First-principles data

With r²SCAN, we obtain for tetragonal WFe3Ni4 intermetallic in I4/mmm, no. 139 a calculated band gap of 0.00 eV. With BEEF-vdW, we obtain for rhombohedral V2MoSi5C8 in R3m, no. 160 a calculated band gap of 0.00 eV. With LC-ωPBE, we obtain for tetragonal SrLiSeF in P4/nmm, no. 129 a calculated band gap of 8.92 eV. With LDA, we obtain for CrCoGe in P-62m a calculated band gap of 0.00 eV. With TPSSh, we obtain for CuTa2O6 in P42/mnm (remark: doubtful) a calculated band gap of 1.41 eV. Experiment gives CuTa2O6 (phase not stated) a band gap of 2.4 eV (approximate). With r²SCAN+D3(BJ), we obtain for β-InSe in P63/mmc (+3.6% shear strain between [1-100] and [11-20]) a calculated band gap of 0.85 eV. In experiments on unstrained InSe (P63/mmc), the band gap is 1.27 eV (300 K, optical absorption). Calculations on tetragonal cobalt tungsten silicide Co2WSi2 in I4/mmm, no. 139 with LDA yield a calculated band gap of 0.00 eV. With revM11, we obtain for rhombohedral Bi2Se3 (uniaxial ε_[1-100] = +3%, ε⊥ = 0) a calculated band gap of 5.26 eV. When unstrained Bi2Se3 (tetradymite, R-3m) is measured, the band gap is 0.27 eV (298 K).